ZnO (F-43m), -1.5% biaxial strain in the (111) plane, other dimensions held by GGA-PBE (remark: without LO-TO splitting) -> highest zone-center phonon frequency 385 cm⁻¹ [experiment: ZnO (P63mc): highest zone-centre phonon 552 cm⁻¹ (the silent B1 mode, at 10 K, by inelastic neutron scattering, on a single crystal)]
ZnHgTe2 (R3m), -1% biaxial strain in the (0001) plane by Stillinger-Weber (force field) (remark: without LO-TO splitting) -> highest zone-center phonon frequency 268 cm⁻¹
tetragonal S1 Se1 Sn2 (P4/mmm, No. 123), +0.8% uniaxial strain along [100] by GGA-PBEsol (remark: without LO-TO splitting) -> highest zone-center phonon frequency 98 cm⁻¹
trigonal C2 Na2 Pd1 (P-3m1, No. 164) by DFT-LDA (remark: without LO-TO splitting) -> highest zone-center phonon frequency 1878 cm⁻¹ [experiment: highest zone-centre phonon 1862 cm⁻¹ (powder, Raman)]
orthorhombic Be1 S2 Se1 Zn2 (Imm2, No. 44) by GGA-PBEsol (remark: without LO-TO splitting) -> highest zone-center phonon frequency 544 cm⁻¹
tetragonal mercurous bromide (HgBr) (I4/mmm, No. 139) by DFT-LDA (remark: without LO-TO splitting) -> highest zone-center phonon frequency 212 cm⁻¹ [experiment: highest zone-centre phonon 221 cm⁻¹ (tetragonal, single crystal, 300 K, A1g mode, Raman scattering)]
zinc-blende indium nitride, -4.5% biaxial strain in the (001) plane by GFN1-xTB (tight binding) (remark: without LO-TO splitting) -> highest zone-center phonon frequency 445 cm⁻¹ [experiment: InN (F-43m): highest zone-centre phonon 457 cm⁻¹ (film, Raman scattering)]
matlockite PbFCl, +1.5% biaxial strain in the (001) plane by GGA-PBE (remark: without LO-TO splitting) -> highest zone-center phonon frequency 272 cm⁻¹